First-principles data

Ni4 Sc5 Zr1 (space group No. 123) by r2SCAN → E_f -0.36 eV/atom
NaLi2(CO3)2 (space group P-1) by r2SCAN → E_f -1.73 eV/atom
O4 Pb1 Si1 Sr1 (space group No. 19) by r2SCAN → E_f -2.70 eV/atom
LaPd4Si12 (space group Im-3) by r2SCAN → E_f -0.24 eV/atom
Ag5 Au4 Sn1 (space group No. 2) by r2SCAN → E_f -0.05 eV/atom
As4 Ni3 Pd1 Ti2 Zr1 (space group No. 6) by r2SCAN → E_f -0.78 eV/atom
cubic RbClO4 (space group F-43m) by r2SCAN → E_f -0.71 eV/atom; vs lab value: RbClO4 (Pnma): formation enthalpy -437.2 kJ/mol (298.15 K, evaluated thermochemical table)
Ag2 Au1 Cl8 Pd1 (space group No. 2) by r2SCAN+rVV10 → E_f -0.59 eV/atom
Cs1 Pb2 Sb2 Tl1 (space group No. 164) by r2SCAN+rVV10 → E_f -0.25 eV/atom
La3 Pt1 Zn3 (space group No. 44) by r2SCAN → E_f -0.58 eV/atom
CaPtGaSn (space group Amm2) by r2SCAN → E_f -0.81 eV/atom
Ag2 F3 O1 (space group No. 2) by r2SCAN+rVV10 → E_f -1.04 eV/atom
Co1 Sn1 (space group No. 194) by r2SCAN → E_f 0.09 eV/atom; vs lab value: Co1 Sn1 (P6/mmm): formation enthalpy -7 kcal/mol (298 K)
Bi1 K3 Pu3 S8 (space group No. 166) by r2SCAN+rVV10 → E_f -1.67 eV/atom
Cl5 Mn1 Pb1 Rb1 (space group No. 15) by r2SCAN+U+rVV10 → E_f -1.64 eV/atom
Ba1 Na2 O1 Te1 (space group No. 123) by r2SCAN+rVV10 → E_f -1.75 eV/atom
O4 Ta1 Ti1 (space group No. 7) by r2SCAN+U → E_f -3.23 eV/atom
Pd2 Pt5 Sb1 (space group No. 55) by r2SCAN → E_f -0.15 eV/atom
herderite (CaBe(PO4)F) by r2SCAN → E_f -3.16 eV/atom
C14H12ClNO2 (space group No. 2) by r2SCAN+rVV10 → E_f -0.16 eV/atom
Au1 Zn1 Zr1 (space group No. 194) by r2SCAN → E_f -0.54 eV/atom
Fe1 P1 Pt5 (space group No. 123) by r2SCAN → E_f -0.40 eV/atom
Bi2 Cu1 Ir1 O6 (space group No. 14) by r2SCAN → E_f -1.00 eV/atom
Au5 Ba6 P1 (space group No. 71) by r2SCAN → E_f -0.85 eV/atom